compound, space group, system, expt., theory, remark, calculated electronic band gap [eV]
La2NiPtO6, P21/c, "(010) surface, 8.5 Å film", -, DFT-HSE06, -, 0.00
Ag4Cu3, C2/m, -, -, TM, -, 0.00
Ir2 Ru3 Sc6, "Immm, No. 71", -, -, DFT-PBEsol, -, 0.00
Co1 La4 Te2, "I4/mmm, No. 139", "(100) surface, 12.1 Å film", -, WC, -, 0.00
Fe1 Pd1 Te2, "P-3m1, No. 164", "(11-20) surface, 8.0 Å film", -, DFT (LDA), -, 0.00
Al1 Ga1 La1 Pd1, "R3m, No. 160", "(11-20) surface, 4.2 Å film", -, DFT-HSE06, -, 0.00
Mg3Pd4Al2, P-3m1, "(10-11) surface, 10.3 Å film", -, HSE03, -, 0.00
In2 Se1 Te1, "P-3m1, No. 164", "ultrathin sheet, 2 layers", -, HSEsol, -, 1.45
Au1 Mg1 Zn2, "I-4m2, No. 119", -, -, HSEsol+SOC, -, 0.00
Pt3 Te8, "R-3, No. 148", "(0001) surface, 3.6 Å film", -, DFT-HSE06, doubtful, 0.39
Ni1 Ru3 W2, "P1, No. 1", -, -, DFT-HSE06, -, 0.00
Al2 As1 B3 P4, "R3m, No. 160", "(11-20) surface, 5.2 Å film", -, HISS, "doubtful: the cells may differ in a second way, such as a distortion that only some of them made, so their differences needn't come from the stated change", 0.55
Br1 F2 Hg1 Rb1, "P21/m, No. 11", -, -, GW (G0W0 from r2SCAN), -, 5.12
Hg3 Se4 Sn1, "I-42m, No. 121", -, -, DFT-PBEsol, doubtful: the gap is so narrow that the bands may be crossed or inverted, 0.05
alpha-lithium magnesium nitride, "F-43m, No. 216", "(110) surface, 3.5 Å film", "bulk LiMgN (alloy, Fm-3m): band gap = 3.2 eV (photoacoustic spectroscopy)", sX-LDA, -, 1.62
Mg1 S4 Te1 Zn4, "R3m, No. 160", "(11-20) surface, 5.9 Å film", -, DFT-HSE06, -, 3.09
Ga2 Mo2 Ti1, "P4/mbm, No. 127", -, -, MVS, -, 0.00
Mg6Pd2Zn, P-3m1, "(11-20) surface, 4.6 Å film", -, HISS, -, 0.00
Cd1 P1 S1 Se2, "C2/m, No. 12", "ultrathin sheet, 2 layers", -, DFT (LDA), -, 1.26
C2 Hf1 Ta1, "P4/nmm, No. 129", "(100) surface, 4.8 Å film", -, HSE12s, -, 0.00
C2 N1 Ti6, "P42/mnm, No. 136", "(101) surface, 8.7 Å film", -, HSE12s, -, 0.00
Ba1 Ca1 Pt1, "P4/nmm, No. 129", "(100) surface, 11.8 Å film", -, DFT-HSE06, -, 0.00
copper indium sulfide, -, "thin film exposing the (010) face, about 8 Å thick (on the ordered crystal's own axes), with O for the outermost S", -, MGGAC, -, 0.72
Zr4CSb2As, -, "(11-20) film, about 7 Å thick, with Bi for the outermost Sb", -, DFT-HSE06, -, 0.00